Calculated properties

| compound | symmetry | system | measured | method | remark | volume [A^3/atom] |
|---|---|---|---|---|---|---|
| CsGeI$_2$Br | Pmmm | +2% biaxial strain in the (001) plane | - | PBE | - | 41.8 |
| 1T-hafnium disulfide | P-3m1 | - | - | vdW-DF-C09 | - | 21.3 |
| delta-MoN | P63mc | -2% biaxial strain in the (0001) plane | unstrained MoN (P63mc): volume = 10.01 Å³/atom (diffraction) | PBEsol | - | 9.5 |
| ordered Sn$_{0.5}$Si$_{0.5}$O$_2$ | C222$_1$ | - | - | MACE-MPA-0 (machine-learned potential) | - | 17.9 |
| t-tellurium | - | - | volume = 34.00 Å³/atom (diffraction) | PBE+D3(BJ) | - | 32.0 |
| ordered MoS$_{0.25}$Se$_{1.75}$ | Cm | +2.4% biaxial strain in the (100) plane | - | PET-MAD-S 1.6+D3(BJ) (machine-learned potential) | - | 21.2 |
| ScTaN$_2$ | P6$_3$/mmc | - | - | MACE-MPA-0 (machine-learned potential) | - | 10.8 |
| MnNi$_2$Zn | Pmmm | - | - | PBEsol | - | 11.7 |
| ordered InP$_{0.8}$Sb$_{0.2}$ | I-4m2 | +1% uniaxial strain along [100] | - | GFN1-xTB (tight binding) | - | 28.0 |
| Sn4Cd2Se3Te3 | P2/m | at 4 GPa | - | PET-MAD-S 1.6 (machine-learned potential) | - | 26.6 |
| orthorhombic RbK2Ni2O4 | Cmcm | - | - | PBE+U | - | 17.0 |
| PdNi$_6$AgIn$_4$ | Pmm2 | +1.5% biaxial strain in the (001) plane | - | PET-OMAD-S (machine-learned potential) | - | 16.4 |
| Nb2CN | P4/mmm | +0.5% biaxial strain in the (001) plane | - | r²SCAN | - | 11.1 |
| ZrNI | R-3m | - | - | MACE-MPA-0+D3(BJ) (machine-learned potential) | - | 20.8 |
| FePb$_2$TaO$_6$ | Pmna | - | - | PBEsol | not the ground state | 12.6 |
| MoW2NbC4 | Pmm2 | at 5 GPa | - | LDA | - | 10.3 |
| NiO | R-3m | - | NiO (Fm-3m): volume = 9.11 Å³/atom (diffraction) | PET-OMat-S (machine-learned potential) | - | 9.4 |
| IrPtCoAl$_3$ | P4mm | - | - | MACE-MPA-0 (machine-learned potential) | doubtful: it relaxed to a cell whose proportions differ from the given one's by over 8% | 13.3 |
| ordered In$_{0.75}$Ga$_{0.125}$Al$_{0.125}$N | Pm | -0.5% biaxial strain in the (001) plane | - | PBE | - | 14.7 |
| PtMoS$_4$ | P2/m | at 0.5 GPa | - | rev-vdW-DF2 | - | 18.3 |
| silver aluminum sulfide (AgAlS$_2$) | P3m1 | +1% uniaxial strain along [1-100] | unstrained AgAlS2 (P3m1): volume = 18.14 Å³/atom (diffraction) | PBE+D3(BJ) | - | 18.0 |
| TaNb2VO10 | Amm2 | +2% biaxial strain in the (100) plane | - | PBEsol | - | 16.9 |
| ordered HgS$_{0.8}$Te$_{0.2}$ | I-4m2 | +3% biaxial strain in the (100) plane | - | PBEsol | - | 28.0 |
| dicopper tin trisulfide (Cu$_2$SnS$_3$) | Cm | Cm order | Cu2SnS3 (Cc): volume = 20.06 Å³/atom (293 K, diffraction) | PBE | - | 20.8 |